Calculated properties

AuCrO4 (P-1)
functional: r2SCAN+U
formation energy from the elements: -1.0 eV/atom

Ti3Nb (Fm-3m)
functional: DFT-r2SCAN
formation energy from the elements: 0.1 eV/atom

Hf4CO (P-3m1)
functional: r2SCAN+rVV10
formation energy from the elements: -1.3 eV/atom

CuMgInTe3 (I-42d)
functional: DFT-r2SCAN
formation energy from the elements: -0.6 eV/atom

SrCaGe (Pnma)
functional: DFT-r2SCAN
formation energy from the elements: -0.7 eV/atom

CuTaO3 (C2/m)
functional: r2SCAN+U
formation energy from the elements: -2.4 eV/atom

Zn3BeS4 (R3m)
functional: HSE06+D3
formation energy from the elements: -1.0 eV/atom

Rb6AlSb3 (P21/m)
functional: r2SCAN+rVV10
formation energy from the elements: -0.6 eV/atom

HfMo2 (P63/mmc)
functional: r2SCAN+rVV10
formation energy from the elements: -0.1 eV/atom
experiment: HfMo2 (Fd-3m): formation enthalpy = -19.2 kJ/mol, or -0.06633 eV/atom (powder, high-temperature direct synthesis calorimetry)

Ge2Se3 (R-3m)
functional: r2SCAN+D4
formation energy from the elements: -0.2 eV/atom

Sr2Ag2NiO2Se2 (I4/mmm)
functional: DFT-r2SCAN
formation energy from the elements: -1.5 eV/atom

BaRh2Zn3 (P6/mmm)
functional: DFT-r2SCAN
formation energy from the elements: -0.4 eV/atom

ordered Cd0.25Zn0.75S (I-42m)
functional: r2SCAN+rVV10
formation energy from the elements: -0.9 eV/atom

BeGeN2 (Pna21)
functional: r2SCAN+U
formation energy from the elements: -0.8 eV/atom

YVNi2Sn2 (R3m)
functional: DFT-r2SCAN
formation energy from the elements: -0.4 eV/atom

La2Al3Sn (Pmm2)
functional: DFT-r2SCAN
formation energy from the elements: -0.6 eV/atom

Mn3Ni (P-4m2)
functional: DFT-r2SCAN
formation energy from the elements: -0.1 eV/atom

MnFe6Ga6 (Immm)
functional: DFT-PBEsol
formation energy from the elements: -0.1 eV/atom

NaIn5S8 (R-3m)
functional: r2SCAN+rVV10
formation energy from the elements: -0.8 eV/atom

Sc7Cl12 (R3)
functional: DFT-r2SCAN
formation energy from the elements: -2.1 eV/atom

orthorhombic SnS (Pnma)
functional: r2SCAN+rVV10
formation energy from the elements: -0.5 eV/atom
experiment: formation enthalpy = -100 kJ/mol (298 K)

AgCdAlTe3 (Cm)
functional: r2SCAN+rVV10
formation energy from the elements: -0.4 eV/atom

Ba4Sr2Lu3Bi3O18 (Cm)
functional: DFT-r2SCAN
formation energy from the elements: -2.7 eV/atom

InSnO3 (P-31m)
functional: DFT-r2SCAN
formation energy from the elements: -1.7 eV/atom

La4SnTe3 (P2/c)
functional: DFT-r2SCAN
formation energy from the elements: -1.7 eV/atom

CoIn4 (P4/mmm)
functional: r2SCAN+rVV10
formation energy from the elements: 0.1 eV/atom

Pb2SeS (R-3m)
functional: r2SCAN+rVV10
formation energy from the elements: -0.7 eV/atom

Er2NiS (Cmcm)
functional: DFT-r2SCAN
formation energy from the elements: -1.4 eV/atom

Co3Ga (P63/mmc)
functional: DFT-r2SCAN
formation energy from the elements: 0.0 eV/atom

Ca4Hf4O11 (Pm)
functional: DFT-r2SCAN
formation energy from the elements: -3.5 eV/atom

CdS (P63mc)
functional: DFT-r2SCAN
formation energy from the elements: -0.8 eV/atom
experiment: CdS (hexagonal, P63mc): formation enthalpy = -149.4 kJ/mol, or -0.7742 eV/atom (298 K)

CsHgIn6 (R-3m)
functional: DFT-r2SCAN
formation energy from the elements: -0.1 eV/atom